Computed values

1. Ga2InN3 in Cmc21: r2SCAN optical dielectric constant calculated with r2SCAN 5.96 [measured: Ga2InN3 (alloy, P63mc): electronic permittivity 5.48 (film, NIR-UV spectroscopic ellipsometry)]
2. CuNdOTe in P4/nmm: HSE06 (remark: 4f levels left out) calculated bandgap energy 2.26 eV [measured: band gap 2.26 eV (293 K, optical absorption edge)]
3. Co3Ba2O8 in R-3m: r2SCAN calculated bandgap energy 0.59 eV
4. Cr5V4 in I4/mmm: PBEsol G-modulus 83 GPa, modulus of elasticity 223 GPa
5. NbTi3KO9 in Pmn21: r2SCAN bulk modulus 133 GPa
6. Ag2HgSiTe4 in I-42m: r²SCAN+rVV10 G-modulus 14 GPa, modulus of elasticity 38 GPa
7. Ag2BaSiTe4 in I222, (010) surface: r2SCAN molecular CH4 adsorption energy (DFT, r2SCAN) -0.15 eV
8. SmInS3 in Pnma: r2SCAN average volume per atom 21.1 Å^3/atom